Computed values

Au1 Mg1 (R3m), NM calculation by DFT-r2SCAN → atomic volume 17.9 Å³/atom; vs lab value: Au1 Mg1 (Pm-3m): volume 17.31 Å³/atom (diffraction)
PtAg5 (P-62m) by DFT-r2SCAN → atomic volume 16.9 Å³/atom
Mg1 N8 Nb8 O24 Sr15 (Cm) by DFT-r2SCAN → atomic volume 14.7 Å³/atom
O5 Ra2 Sc2 (Pbam) by DFT-r2SCAN → atomic volume 16.4 Å³/atom